DFT results

formula; symmetry; case; functional; result; measured
W2CoB2; #71; -; PBE; "lattice constant a 3.188 Å; lattice constant b 4.568 Å; lattice constant c 7.107 Å; density 14.39 g/cm³; mean distance to the nearest neighbour 2.103 Å; mean distance from Co to its 4 nearest neighbours 2.085 Å"; a = 3.177 Å (quoted experimental cell, on the paper's own axes)
HfZrTi2O8; Imm2; V substituting for Ti (site 2 of 2), 1 in 6; PBEsol; "lattice constant a 6.657 Å; lattice constant b 6.669 Å; lattice constant c 6.154 Å; mean distance from the doped site to its 6 nearest neighbours 1.946 Å; change in volume per atom -0.463 %"; -
GeSi5N8; #82; substitutional Ga on the Si site (GaSi) (site 2 of 2), 1 in 10; PBE; "lattice constant a 6.597 Å; lattice constant c 6.617 Å; mean distance from the doped site to its 4 nearest neighbours 1.921 Å; change in volume per atom 2.251 %"; -
WC-type NbN; P-6m2; Ta substituting for Nb, 12.5% Ta; r2SCAN; "lattice constant a 2.951 Å; lattice constant c 2.878 Å; mean distance from the doped site to its 6 nearest neighbours 2.219 Å; change in volume per atom -0.049 %"; -
TaSi2; #151; substitutional Mo on the Ta site (MoTa), 1 in 9; PBEsol; "lattice constant a 4.746 Å; lattice constant c 6.548 Å; mean distance from the doped site to its 10 nearest neighbours 2.663 Å; change in volume per atom -0.805 %"; -
Ge3Si; #115; substitutional Ga on the Si site (GaSi), 1 in 8; PBE; "lattice constant a 4.028 Å; lattice constant c 5.694 Å; mean distance from the doped site to its 4 nearest neighbours 2.473 Å; change in volume per atom 0.564 %"; -
BiSbTe3; -; substitutional Ti on the Sb site (TiSb) in a sheet, 1 in 4; PBEsol; "lattice constant a 4.268 Å; lattice constant b 7.383 Å; height between the outermost atoms 7.440 Å; mean distance from the doped site to its 6 nearest neighbours 2.820 Å; change in area per atom -0.720 %"; -
greenockite (CdS); -; substitutional Mg on the Cd site (MgCd), 1 in 18; r2SCAN; "lattice constant a 4.156 Å; lattice constant c 6.751 Å; mean distance from the doped site to its 4 nearest neighbours 2.462 Å; change in volume per atom -0.625 %"; -
CoCO3; R-3c; -; PBE; "lattice constant a 4.686 Å; lattice constant c 15.06 Å"; a = 4.68 Å (cobaltocalcite)
Ta2GeTe; #44; -; PBEsol; "lattice constant a 3.526 Å; lattice constant b 3.614 Å; lattice constant c 11.90 Å; density 12.31 g/cm³; mean distance to the nearest neighbour 2.658 Å; shortest distance between two atoms 2.608 Å"; -
GeS; -; two-dimensional crystal; r2SCAN; "lattice constant a 3.534 Å; lattice constant b 4.696 Å; height between the outermost atoms 2.605 Å"; -
ScGaAlN3; #107; substitutional Hg on the Al site (HgAl), under -2% of biaxial strain in the (001) plane, 1 in 5; PBEsol; "lattice constant a 2.987 Å; lattice constant c 13.38 Å; mean distance from the doped site to its 6 nearest neighbours 2.331 Å; change in volume per atom 4.169 %"; -
Mg5Pb; #189; substitutional In on the Mg site (InMg) (next to 10 Mg and 2 Pb), 1 in 30; PBEsol; "lattice constant a 5.512 Å; lattice constant c 5.352 Å; mean distance from the doped site to its 12 nearest neighbours 3.219 Å; change in volume per atom 0.074 %"; -
TaWS4; P-6m2; As substituting for S (next to 3 Ta), 1 in 16; PBE+D3(BJ); "lattice constant a 3.219 Å; lattice constant c 12.14 Å; mean distance from the doped site to its 3 nearest neighbours 2.638 Å; change in volume per atom 0.404 %"; -
NbWSe4; P-6m2; P substituting for Se (next to 3 W), 25% P; r2SCAN+rVV10; "lattice constant a 3.399 Å; lattice constant c 12.53 Å; mean distance from the doped site to its 3 nearest neighbours 2.402 Å; change in volume per atom -2.528 %"; -
Mg2ZnO3; #164; substitutional Bi on the Zn site (BiZn), 1 in 4; r2SCAN; "lattice constant a 3.049 Å; lattice constant c 7.648 Å; mean distance from the doped site to its 6 nearest neighbours 2.348 Å; change in volume per atom 9.005 %"; -
Ga4SnSiO10; #38; substitutional N on the O site (NO) (site 2 of 6), 10% N; PBEsol; "lattice constant a 9.969 Å; lattice constant b 3.609 Å; lattice constant c 9.918 Å; mean distance from the doped site to its 3 nearest neighbours 1.940 Å; change in volume per atom 1.466 %"; -
CrTiHfN3; I4mm; -; PBEsol; "lattice constant a 3.052 Å; lattice constant c 12.81 Å; density 8.921 g/cm³; mean distance to the nearest neighbour 2.033 Å; shortest distance between two atoms 1.954 Å"; -
ScHf3Al12; P4mm; -; PBE; "lattice constant a 4.010 Å; lattice constant c 17.18 Å"; -
gamma-GaSe; R3m; Br substituting for Se (site 1 of 2), under +2% of biaxial strain in the (0001) plane, 1 in 14; PBE+D3(BJ); "lattice constant a 3.855 Å; lattice constant c 23.47 Å; mean distance from the doped site to its 3 nearest neighbours 2.695 Å; change in volume per atom 0.147 %"; -
AlNbAs2Br2; Pm; -; PBE+D3(BJ); "lattice constant a 6.238 Å; lattice constant b 3.575 Å; lattice constant c 6.383 Å; density 5.024 g/cm³; mean distance to the nearest neighbour 2.523 Å; β of the conventional cell 94.30 °"; -
NaAlF4; #63; -; r2SCAN; "lattice constant a 3.615 Å; lattice constant b 14.88 Å; lattice constant c 5.238 Å; density 2.969 g/cm³; mean distance to the nearest neighbour 1.878 Å; mean distance from Al to its 6 nearest neighbours 1.803 Å"; a = 3.612, b = 14.947, c = 5.262 Å (diffraction, on the paper's own axes)
Sn4Si4C5Ge3; #6; substitutional P on the C site (PC) (next to 3 Si), 20% P; r2SCAN; "lattice constant a 6.486 Å; lattice constant b 3.702 Å; lattice constant c 12.15 Å; mean distance from the doped site to its 3 nearest neighbours 2.276 Å; change in volume per atom 7.354 %"; -
In2Ga2PSb3; R3m; S substituting for Sb (next to 4 Ga), 16.7% S; PBEsol; "lattice constant a 4.352 Å; lattice constant c 41.44 Å; mean distance from the doped site to its 4 nearest neighbours 2.494 Å; change in volume per atom -2.926 %"; -